Crystal; Symmetry; Case; Functional; Remark; Calculated band gap [eV]; observed
(11-20)-oriented GaAlN2 surface; P3m1; 7.9 Å film; HSE06@PBE; -; 3.42; -
GaNbO4; C2/m; -; HSE06@PBE; -; 5.59; -
CuPt-ordered InAlP2; -; -; PBE+D3(BJ); -; 1.40; In0.5Al0.5P (zincblende random alloy, F-43m): smallest direct gap = 2.6 eV (film, low-temperature optical absorption)
In2TeSe; Cm; -; HSE06@PBE; -; 0.86; -
In6As3Sb2P; P31m; -; DFT (PBEsol); -; 0.00; -
TiGeO4; Cmmm; -; HSEsol; -; 2.74; -
diamond-cubic Ge; Fd-3m; (111) surface, 10.0 Å film, hydrogen-capped; r2SCAN meta-GGA; -; 0.62; -
(100)-oriented AlNO4 surface; I-4; 9.2 Å film; r²SCAN+rVV10; -; 3.13; -
GeSiO4; P-42_1m; -; HSE06@PBE; -; 4.96; -
ZrSiC2; P63mc; (11-20) surface, 6.6 Å film; DFT (PBE); doubtful: the cells may differ in a second way, such as a distortion that only some of them made, so their differences needn't come from the stated change; 0.69; -
BiSb3Se4Te2; Pm; freestanding sheet, 2 layers; HSE06@PBE; -; 0.84; -
BaPbTi2O6; I4mm; -; DFT (PBE); -; 2.17; -